{"formula": "chalcopyrite AgGaS2", "sg": "I-42d", "experiment": "volume = 21.15 Å³/atom (diffraction)", "xc": "MACE-MPA-0 (machine-learned potential)", "volume [Å³ per atom]": 22.2}
{"formula": "rhombohedral Sc₂PbTiO₆", "sg": "R3", "case": "+3.6% biaxial strain in the (0001) plane", "xc": "MACE-MPA-0 (machine-learned potential)", "volume [Å³ per atom]": 13.4}
{"formula": "HfMoGe2", "sg": "Imm2", "xc": "DFT (LDA)", "volume [Å³ per atom]": 17.4}
{"formula": "PtAl3", "sg": "Cmcm", "xc": "BEEF-vdW", "volume [Å³ per atom]": 15.4}
{"formula": "cubic SrAg₄In", "sg": "F4̄3m", "xc": "rev-vdW-DF2", "volume [Å³ per atom]": 21.4}
{"formula": "tetragonal Ga₄BSb₅", "sg": "I4̄m2", "xc": "DFT-PBEsol", "volume [Å³ per atom]": 26.1}
{"formula": "CdCN2", "sg": "I-42d", "case": "-0.75% biaxial strain in the (100) plane", "experiment": "unstrained CdCN2 (R-3m): volume = 13.10 Å³/atom (diffraction)", "xc": "HISS", "volume [Å³ per atom]": 16.7}
{"formula": "cubic HfNH", "sg": "F4̄3m", "xc": "SCAN+rVV10", "volume [Å³ per atom]": 9.9}
{"formula": "tetragonal Fr₂KAsH₂F₄", "sg": "I4/mmm", "xc": "PET-MAD-S 1.6 (machine-learned potential)", "volume [Å³ per atom]": 20.6}
{"formula": "tetragonal Ir₂InGa", "sg": "P4/mmm", "xc": "optB86b-vdW", "volume [Å³ per atom]": 15.5}
{"formula": "trigonal Ni₃Ga₂Al", "sg": "P3̄m1", "xc": "SevenNet-0 (machine-learned potential)", "volume [Å³ per atom]": 12.2}
{"formula": "cubic ScTiMn₄", "sg": "F4̄3m", "xc": "PET-OMat-S (machine-learned potential)", "volume [Å³ per atom]": 13.2}